Calculated properties

Task: estimate the GGA-PBE result for Ru4CoSiP2 (Pbam).
Answer: net spin moment 0.00 μB/atom

Task: estimate the GGA-PBEsol result for Sr2MnTeO6 (C2/m).
Answer: net spin moment 0.50 μB/atom

Q: What does PBE+U give for SrCa4Fe2O8 (strontium calcium iron oxide) (I4/mmm)?
A: The net spin moment is 0.00 μB/atom.

Task: estimate the GGA-PBE result for LaTi2NbO7 (Cmcm).
Answer: net spin moment 0.18 μB/atom

Q: What does GGA-PBE give for iron (I-43m) (remark: doubtful)?
A: The net spin moment is 2.50 μB/atom.
Experimentally, Fe (Im-3m) has a saturation moment per atom of 2.2 μB (bulk).

Q: What does SCAN give for TiVO4 (titanium vanadium oxide) (I-4m2) (initial symmetry I-4m2)?
A: The net spin moment is 0.17 μB/atom.

Task: estimate the r²SCAN result for RbFe11O17 (rubidium iron oxide) (R3m).
Answer: net spin moment 0.17 μB/atom

Q: What does PBE+U give for Cs2CuCr3F12 (cesium copper chromium fluoride) (R-3m)?
A: The net spin moment is 0.50 μB/atom.

Task: estimate the LDA result for ZnFeO2 (zinc iron oxide) (P4/mmm).
Answer: net spin moment 0.68 μB/atom

Task: estimate the GGA-PBEsol result for cobalt(II) oxide (R3m) (-2% isotropic strain within the (0001) plane) (remark: doubtful: the cell's symmetry or starting geometry may have kept it from a lower structure).
Answer: net spin moment 0.00 μB/atom

Q: What does GGA-PBE give for hcp thulium (P63/mmc)?
A: The net spin moment is 1.15 μB/atom.
Measurements on it find a saturation moment per atom of 7.14 μB (extrapolated to 0 K).

Q: What does GGA-PBEsol give for Ni5Au2 intermetallic (C2/m) (-3% isotropic strain within the (001) plane)?
A: The net spin moment is 0.39 μB/atom.

Q: What does GGA-PBEsol give for GdPd3 intermetallic (Pm-3m) (+1.6% isotropic strain within the (110) plane)?
A: The net spin moment is 1.78 μB/atom.
As measured, unstrained GdPd3 (cubic AuCu3 type, Pm-3m) has a saturation moment per atom of 1.75 μB (1.8 K, isothermal magnetisation).

Task: estimate the GGA-PBE result for Mn2P (P-62m) (spins ferromagnetic).
Answer: net spin moment 1.13 μB/atom

Task: estimate the PW91 result for WCo2 intermetallic (I4/mmm) (remark: doubtful).
Answer: net spin moment 0.20 μB/atom

Q: What does WC give for GdO2 (Fm-3m) (at 4 GPa)?
A: The net spin moment is 2.00 μB/atom.

Q: What does r2SCAN+rVV10 give for BiFeO2S (P4mm) (remark: not the ground state)?
A: The net spin moment is 1.00 μB/atom.

Q: What does GGA-PBEsol give for Mo3Fe3Sn2 intermetallic (Amm2) (under uniaxial strain of +2.4% in the [001] direction, other dimensions fixed)?
A: The net spin moment is 0.88 μB/atom.

Q: What does GGA-PBE give for Mn2AlP (manganese aluminum phosphide) (P21)?
A: The net spin moment is 0.50 μB/atom.

Q: What does GGA-PBEsol give for FePd (R-3m) (spins alternating (0001) planes)?
A: The net spin moment is 0.00 μB/atom.
Experiment gives FePd (disordered fcc, Fm-3m) a saturation moment per atom of 1.5 μB (298 K, atomically disordered).

Task: estimate the GGA-PBEsol result for AuFeTe2 (gold iron telluride) (Cm) (under uniaxial strain of +4.5% in the [100] direction, other dimensions fixed).
Answer: net spin moment 0.00 μB/atom

Q: What does GGA-PBEsol give for FePdNi intermetallic (Imm2)?
A: The net spin moment is 1.25 μB/atom.

Task: estimate the r²SCAN result for Mn3VTaO9 (manganese vanadium tantalum oxide) (P21).
Answer: net spin moment 0.93 μB/atom

Task: estimate the GGA-PBEsol result for NiCr2Se4 (nickel chromium selenide) (Fd-3m) (+1.5% strain applied along the [001] axis) (remark: doubtful).
Answer: net spin moment 0.63 μB/atom